Simulation summary

Within WC, PbHgS2 [P3m1, no. 156] (remark: without LO-TO splitting) is found to have a highest Γ-point phonon frequency of 291 1/cm.

Within SevenNet-0+D3(BJ) (machine-learned potential), Sb4OSe4Te [Cm, no. 8] is found to have a frequency of the lowest Γ-point optical mode (negative values denote imaginary frequencies) of -38.76 1/cm.

Within r2SCAN, Cs2PtI3F3 [Fmm2, no. 42] is found to have a density of 4.831 g/cm^3, a nearest-neighbor distance averaged over all atoms of 2.500 Å, a lattice parameter b of 11.35 Å, a unit-cell edge length c of 11.88 Å and a mean distance between the I site and its first-shell neighbors of 2.662 Å.

tetragonal BaO2 [I4/mmm] was studied in LDA, where its average volume per atom equals 15.6 Å3/atom. Experiment gives it a volume of 16.52 Å³/atom (diffraction).

Within PBE+D3, MgHgZnTe3 [P3m1] is found to have an electron effective mass of 0.04 mₑ.

Within PET-OMat-S (machine-learned potential), InAlB2N4 [Pm, no. 6] is found to have an average volume per atom of 10.5 Å3/atom.

Within PBE, TiNbCo2Si2 [P21/m, no. 11] is found to have a ΔHf of -0.78 eV per atom.

lanthanum niobate (LaNbO4) [P-4m2, no. 115] was studied in PBEsol, where its hole eff. mass (directional harmonic avg.) equals 6.902 mₑ.